Computed values

Formula  Space group  System  Functional  Remark  Result  lab value
ordered Ta₀.₈Nb₀.₂C  C2/m, monoclinic  (100) surface plane, 4.6 Å film  vdW-DF-C09  -  work function 4.26 eV  -
fluorite-type CoSi2  Fm-3m  (110) surface, 5.6 Å film  SevenNet-0 (machine-learned potential)  -  surface energy 0.99 J/m2  -
PtSSe  C2/m, monoclinic  antimony on the platinum site (next to 2 S and 4 Se), 25% Sb  DFT-PBE  doubtful  mean density of states in a window of roughly ±0.4 eV centred on EF 0.304 states/eV per atom  -
yttrium scandium nitride YScN₂  -  (110) surface slab, about 10 Å thick ({100} on the underlying cubic axes)  hybrid DFT (HSE06)  -  theoretical direct band gap 1.142 eV  -
tin zinc sulfide SnZnS₂  R3m, rhombohedral  nanosheet, 2 layers  rev-vdW-DF2  doubtful  ionization potential 5.65 eV  -
ZrTaC2  R-3m  -  SevenNet-0 (machine-learned potential)  -  volume per atom 12.1 Å³/atom  -
gallium aluminum oxide GaAlO₃  R32, rhombohedral  germanium on the aluminum site, 1 in 8  DFT-PBE  -  theoretical largest Eg near the Fermi energy 2.893 eV; theoretical energy gap between occupied and unoccupied states 0.000 eV  GaAlO3 (alloy, R-3c): band gap 6.45 eV (film, XPS energy-loss onset)
GeSi₂N₄  P2₁/m, monoclinic  neutral silicon vacancy defect (site 1 of 2), 28-atom cell, from the pure elements  PET-OMat-S (machine-learned potential)  -  energy of formation 11.24 eV  -